DFT results

Cd2 Hg1 Se4 Zn1 in #8, +1.6% biaxial strain parallel to (001) by GGA-PBEsol (remark: without LO-TO splitting) => highest Γ-point phonon frequency 202 cm⁻¹
C1 Fe1 Y2 Zn1 in #123, +2.4% [110] uniaxial strain by GGA-PBEsol (remark: without LO-TO splitting) => highest Γ-point phonon frequency 758 cm⁻¹
delafossite CuInO2 in R-3m by PBEsol+D3(BJ) (remark: without LO-TO splitting) => highest Γ-point phonon frequency 672 cm⁻¹; vs expt.: highest zone-centre phonon = 678 cm⁻¹ (3-layer polytype, powder, Raman)
NaGaTe2 in I4/mcm by HSE06 (remark: without LO-TO splitting) => highest Γ-point phonon frequency 233 cm⁻¹